Simulation summary

compound & space group & experimental value & method & remark & result \\
\hline
V$_3$In$_{12}$CuO$_{28}$ & P1 & - & r²SCAN & - & magnetic moment 0.00 μB/atom \\
α-tungsten monoboride (1 1 0) surface & - & - & GGA-PBEsol & - & work function 4.83 eV \\
GaInSeS & R3m & - & r2SCAN+rVV10 & - & calculated band gap 1.25 eV \\
LuAP (LuAlO$_3$) & Pnma & - & r2SCAN+rVV10 & - & formation energy -3.68 eV/atom \\
MoV$_3$O$_6$ & R3 & - & HSE06 & - & largest atomic moment 1.54 μB; magnetisation 0.00 T; lead of parallel spins over the best other order -99 meV per magnetic atom \\
CaSb4Te7 & P-3m1 & - & HSE06 & - & calculated least direct gap 0.46 eV; calculated band gap with spin-orbit coupling 0.06 eV \\
tetragonal lanthanum vanadate & - & LaVO4 (monoclinic monazite, P21/c): band gap = 3.5 eV (powder) & an optimally tuned hybrid with spin-orbit coupling & - & calculated band gap 5.25 eV \\
PtLaSr$_2$ & P4/nmm & - & r²SCAN & - & volume 41.5 Å³/atom \\
Ge$_5$Te$_6$ & C2 & - & r²SCAN & - & magnetic moment 0.00 μB/atom \\
W$_5$B$_{18}$P & P3m1 & - & r²SCAN & - & volume 9.2 Å³/atom \\
Fe$_{13}$Mn$_3$ & Amm2 & - & r²SCAN & - & volume 12.1 Å³/atom \\
Mg$_4$Cu$_8$Ge$_4$Te$_{15}$S (2 1 0) surface & Cm & - & r²SCAN & may be polar & surface energy 0.40 J/m2 \\
B-Ta2O5 & C2/c & - & the study of doping limits (r2SCAN, against HSE06's band edges) & - & n-type doping limit below the conduction-band bottom -0.47 eV; p-type doping limit above the valence-band top 1.74 eV \\
MgSnAs$_2$O$_8$ & C2/m & - & r²SCAN & with most of the surface rearranged & elongation of the equilibrium shape 1.08; flatness of the equilibrium shape 1.66; share of the equilibrium shape on its main form of face 42 %; mean surface energy of the equilibrium shape 0.82 J/m²; formation energy of a 5 nm particle -1.676 eV per atom; sphericity of the equilibrium shape 0.855 \\
CaFNaO$_{10}$Si$_{4}$Sr & #2 & - & r²SCAN & - & density 3.11 g/cm³; energy above competing phases 1 meV/atom; cohesive energy 6.10 eV/atom \\
YTlSe$_2$ & R-3m & - & HSE06 & - & calculated least direct gap 2.58 eV \\